Computed values

[LDA+U] VScO4 (P2/c, No. 13): calculated minimum direct band gap = 2.298 eV [experiment: VScO4 (I41/amd): optical gap = 3.49 eV (77 K, lowest band of the luminescence excitation spectrum)]
[r2SCAN] yavapaiite-type HfBaP2O8: static dielectric constant = 12.3
[r2SCAN+D3(BJ)] Bi2Sb2SSeTe4 (Cm, No. 8), [001] axis strained uniaxially by +2%: wavenumber of the lowest-lying optical phonon at the Brillouin zone centre (negative if imaginary) = 36.21 cm^-1
[MS-B86bl] Ga5FeHf (P4/mmm, No. 123), [100] axis strained uniaxially by -3.6%: N(E) within ~0.2 eV of EF = 0.327 states/eV per atom, strain energy = 9.343 meV/atom, σ_uniaxial (tensile > 0) = -6.911 GPa
[PET-MAD-S 1.6 (machine-learned potential)] GaRh2V (P4/mmm, No. 123): V/N = 13.6 Å³ per atom
[optPBE-vdW] GaIn3 (Pm-3m, No. 221) (remark: without LO-TO splitting): ω_max(Γ) = 104 cm^-1
[SevenNet-l3i5+D3(BJ) (machine-learned potential)] K2NiF4-type ZrBa2O4, -4.5% (001) biaxial strain, out-of-plane dimension fixed (remark: without LO-TO splitting): ω_max(Γ) = 685 cm^-1
[PBEsol] FeNbF6 (Fm-3m), -1% biaxial strain in the (001) plane: V/N = 15.7 Å³ per atom [experiment: unstrained FeNbF6 (R-3): volume = 14.92 Å³/atom (diffraction)]
[PBEsol] GaNi4Y (Cmmm, No. 65): wavenumber of the lowest-lying optical phonon at the Brillouin zone centre (negative if imaginary) = 110.1 cm^-1
[r2SCAN] Rh4Cr (I4/m, No. 87), [100] axis strained uniaxially by +0.5%: lattice parameter c = 3.799 angstrom, crystal density = 11.26 g cm⁻³, mean NN distance = 2.669 angstrom, d_min(Cr–first shell) = 2.670 angstrom, longest center-to-vertex distance in the Cr coordination polyhedron = 2.690 angstrom, strain averaged over the two transverse directions = -0.139 %
[HISS+SOC] baddeleyite-type HfO2, shear strain of +4.5% between the [100] and [010] directions: calculated VBM–CBM gap = 6.52 eV [experiment: unstrained HfO2 (P21/c): band gap = 5.9 eV]
[PBEsol] Mg8SeSTe6 (Pm, No. 6), [010] axis strained uniaxially by +2%: V/N = 31.0 Å³ per atom
[MACE-MPA-0 (machine-learned potential)] AgY3O6 (P2/m, No. 10): V/N = 14.0 Å³ per atom
[r2SCAN+SOC] WTa4 (R-3m, No. 166): V/N = 17.5 Å³ per atom
[LDA] GaInCu2S4 (I-4, No. 82), shear strain of +3.6% between the [001] and [110] directions: calculated minimum direct band gap = 0.314 eV
[LDA] Cs3Au3P2 (R-3m), +1.5% uniaxial strain along [11-20]: calculated minimum direct band gap = 1.095 eV
[PET-OMAD-S (machine-learned potential)] Sb3S2 (R-3m, No. 166) (remark: without LO-TO splitting): ω_max(Γ) = 213 cm^-1
[r2SCAN] Na2CaHfTe4 (P2/m), at 2 GPa: V/N = 28.9 Å³ per atom
[PET-OMAD-S (machine-learned potential)] CdLiRbTe2 (I-4m2, No. 119): C44 = 7.28 GPa, Poisson's ratio νH in the Hill approximation = 0.278, polycrystalline longitudinal sound velocity = 2.614 km s⁻¹, polycrystalline shear wave velocity = 1.451 km s⁻¹, Debye temperature ΘD from the average sound velocity = 152.9 K
[PET-MAD-S 1.6 (machine-learned potential)] Pd5NiHf3Mg3 (Cmm2, No. 35) (remark: without LO-TO splitting): ω_max(Γ) = 263 cm^-1
[r2SCAN+rVV10] Zn4Au4CdMgBa2 (C2/m, No. 12): N(E) within ~0.4 eV of EF = 0.420 states/eV per atom
[r2SCAN] 4H-SiC, ε_biax = +3% in the (10-10) plane: calculated minimum direct band gap = 3.585 eV [experiment: unstrained SiC (3C, F-43m): smallest direct gap = 6.0 eV (298 K)]
[PBEsol+DMFT] 1T-TiTe2, shear strain of +4.5% between the [1-100] and [0001] directions: largest lasting magnetic moment of any d shell in the paramagnetic regime = 0.113 Bohr magnetons, largest instantaneous d-electron local moment = 1.546 Bohr magnetons, mass enhancement factor = 1.151
[HSE06] Ta6CN2 (P-31m, No. 162): ΔHf = -0.94 eV per atom